When Ti2Ru4RhAl3 [P4mm] is calculated with PET-OMAD-S (machine-learned potential), the volume is 13.5 Å^3/atom.
When BPS4 [I222] (+2.4% biaxial strain in the (001) plane) is calculated with rev-vdW-DF2, the lowest zone-center optical phonon frequency (negative if imaginary) is 83.56 1/cm.
We ran rVV10 on ordered Sn0.5Ge0.5Se0.5Te0.25S0.25 [Pm, no. 6] and found that its a is 4.766 Å, its cell parameter along the b axis is 4.098 Å, its c-axis lattice parameter is 11.36 Å, its mass per unit volume is 5.240 g/cm³, its mean nearest-neighbour distance is 2.689 Å and its angle β between the conventional lattice vectors a and c is 90.17 °.
When ordered InP0.5As0.5 [P3m1, no. 156] is calculated with MACE-MPA-0 (machine-learned potential), the VRH shear modulus G is 24.89 GPa, the aggregate Young's modulus Y (VRH) is 65.42 GPa, the c11 is 93.38 GPa, the c12 is 49.66 GPa, the c13 is 32.62 GPa and the c33 is 111.1 GPa.
We ran DFT-PBEsol on GaP [F-43m, no. 216] (on the lattice of GaAs) (remark: without LO-TO splitting) and found that its maximum zone-center phonon frequency (no LO-TO splitting) is 306 1/cm. Experimentally, unstrained GaP (zinc blende, F-43m) has a highest zone-centre phonon of 367 cm⁻¹ (Raman spectroscopy).
When rock salt NaF is calculated with DFT-PBE, the a is 4.716 Å, the mass per unit volume is 2.659 g/cm³, the mean nearest-neighbour distance is 2.358 Å, the min. Na–1NN distance is 2.358 Å and the d_max from Na to its first coordination shell is 2.358 Å. In experiments on NaF (Fm-3m), a = 4.6 Å and the density is 2.804 g/cm³ (cubic, single crystal, 300 K).
When ordered WS1.5Se0.5 [Cm, no. 8] (at 3 GPa) is calculated with PET-OMat-S+D3(BJ) (machine-learned potential), the volume is 17.3 Å^3/atom.
We ran PET-OMat-S (machine-learned potential) on ordered GeS0.5Se0.5 [R-3m, no. 166] and found that its c44 is 50.66 GPa, its ν_VRH is 0.254, its aggregate compressional wave velocity VP is 4.553 km s⁻¹, its polycrystalline transverse sound velocity is 2.614 km s⁻¹ and its elastic-constant Debye temperature TD is 311.2 K.
We ran PET-OMat-S (machine-learned potential) on ordered Ba0.5Sr0.5HfAu2Bi2 [R3m, no. 160] and found that its volume is 29.8 Å^3/atom.
We ran LAK on CuAgLiTe2 [C2/m, no. 12] and found that its electronic density of states near the Fermi level (within about 0.2 eV) is 0.307 states/eV per atom.
We ran GFN1-xTB (tight binding) on Co4NiSi10 [R-3m] and found that its volume is 13.9 Å^3/atom.
We ran DFT (r2SCAN) on Y2La2Si3 [P-6m2, no. 187] (at 1.5 GPa) and found that its a is 4.739 Å, its c-axis lattice parameter is 11.09 Å, its mass per unit volume is 4.157 g/cm³ and its mean nearest-neighbour distance is 2.765 Å.